Calculated properties

PBE+D3 run on rhombohedral LiBaB₉O₁₅ in No. 167 finished: lattice constant a = 11.049 Å, lattice constant c = 17.136 Å [measured: a = 10.982, c = 17.067 Å (diffraction)]
r²SCAN0 run on double perovskite Ba2MgWO6 in Fm-3m finished: highest phonon at Γ with LO-TO splitting = 850 cm⁻¹
RPBE, Reuss's bound, as under hydrostatic pressure run on CePO4 in P21/c finished: bulk modulus = 79 GPa [measured: bulk modulus = 121 GPa (polycrystal)]
B3LYP run on tetragonal lanthanum copper oxytelluride (LaCuOTe) in No. 129, geometry optimized with r2SCAN finished: computed band gap = 2.65 eV [measured: band gap = 2.31 eV (P4/nmm, 298 K, bulk)]
B3LYP run on Ta₄AlC₃ MAX phase finished: elastic constant C33 = 434 GPa, elastic constant C44 = 125 GPa, elastic constant C66 = 162 GPa
r²SCANh run on monoclinic Na₆Si₃OS₈ in No. 14 finished: formation energy = -1.40 eV/atom
r²SCAN0 run on monoclinic Na₇Co₂O₆ in No. 15 finished: volume = 13.9 Å³/atom [measured: volume = 14.47 Å³/atom (diffraction)]
LC-ωPBE run on monoclinic CsBa₂SnS₄Cl in No. 14, structure relaxed with r2SCAN+rVV10 finished: computed band gap = 8.86 eV [measured: CsBa2SnS4Cl (α, monoclinic): band gap = 2.6 eV]
r²SCAN+D4 run on CdSiP2 in I-42d finished: formation energy = -0.29 eV/atom [measured: formation enthalpy = -108.8 kJ/mol]
PBEsol run on rocksalt manganese monoxide (remark: without LO-TO splitting) finished: highest zone-center phonon = 281 cm-1 [measured: highest zone-centre phonon = 267.8 cm⁻¹ (rock salt, paramagnetic, single crystal, 300 K, inelastic neutron scattering)]
revTPSS, Reuss's bound, as under hydrostatic pressure run on magnesite (magnesium carbonate) in No. 167 finished: bulk modulus = 106 GPa [measured: bulk modulus = 111 GPa (calcite-type rhombohedral, single crystal, single-crystal XRD under pressure)]
SCAN run on ZB indium(III) phosphide finished: elastic constant C33 = 98.9 GPa, elastic constant C44 = 47.6 GPa, elastic constant C66 = 47.6 GPa [measured: C44 = 46 GPa (cubic ZnS structure)]
QSGW run on tetragonal TlInTe2 in I4/mcm, on the r2SCAN+rVV10 structure finished: computed band gap = 1.39 eV [measured: band gap = 0.86 eV (indirect)]
BEEF-vdW run on perovskite NaOsO₃ finished: volume = 11.2 Å³/atom
revPBE+D3 run on stibnite antimony sulfide in No. 62 (remark: the highest polar mode's) finished: TO phonon at Γ = 327 cm⁻¹
HSEsol run on half-Heusler niobium iron antimonide finished: computed least direct gap = 2.19 eV
PBE run on anatase titania in No. 141 finished: highest phonon at Γ with LO-TO splitting = 815 cm⁻¹
revPBE run on 1T-VSe2 in P-3m1 (remark: without LO-TO splitting) finished: highest zone-center phonon = 327 cm-1
PBE+U run on rhombohedral Sc₃CrO₆ in No. 148 finished: formation energy = -3.48 eV/atom
revPBE run on orthorhombic LuCoC₂ in No. 38 finished: magnetic moment = 0.00 μB/atom
LDA run on orthorhombic perovskite strontium plumbate finished: lattice constant a = 5.959 Å, lattice constant b = 8.240 Å, lattice constant c = 5.791 Å [measured: a = 5.951 Å (powder X-ray diffraction, on the paper's own axes)]
BLYP run on tetragonal K₂Ce(PO₄)₂ in No. 141 finished: lattice constant a = 6.970 Å, lattice constant c = 18.172 Å [measured: a = 7.032, c = 16.68 Å (diffraction)]
LDA run on rocksalt titanium monocarbide in No. 225 finished: bulk modulus = 283 GPa [measured: bulk modulus = 242 GPa (cubic, polycrystal, 293 K)]
BEEF-vdW run on rocksalt silver(I) bromide in No. 225 finished: lattice constant a = 5.941 Å [measured: a = 5.77 Å (fcc)]
LDA run on CsGdHgSe3 in Cmcm finished: spin moment of Gd = 6.86 μB
OFR2 run on face-centered cubic metallic lead finished: isotropic shear modulus = 11.7 GPa, isotropic Young's modulus = 32.6 GPa, isotropic Poisson's ratio = 0.391, elastic constant C11 = 57.5 GPa, elastic constant C12 = 46.1 GPa, elastic constant C13 = 46.1 GPa [measured: shear modulus = 5.59 GPa (fcc), Young's modulus = 16 GPa (fcc, 298 K), Poisson's ratio = 0.44 (cast), C11 = 49.5 GPa (single crystal, 298 K, adiabatic), C12 = 42.3 GPa (fcc, 298 K)]
revPBE+D3 run on cubic BGO (Bi₄Ge₃O₁₂) in No. 220 finished: formation energy = -1.44 eV/atom
r²SCAN0 run on tetragonal RuIn₃ in No. 136 finished: volume = 22.0 Å³/atom
PBEsol run on orthorhombic germanium monoselenide finished: electronic permittivity = 20.9
LAK run on Ni2TaAl in Fm-3m finished: formation energy = -0.41 eV/atom
BLYP run on orthorhombic vanadium(III) oxide chloride (VOCl) in No. 59 (remark: it relaxed far from the starting structure) finished: formation energy = -1.93 eV/atom [measured: formation enthalpy = -138.4 kcal/mol (298 K)]
SCAN run on hexagonal ZrIrSn in No. 190 finished: formation energy = -0.94 eV/atom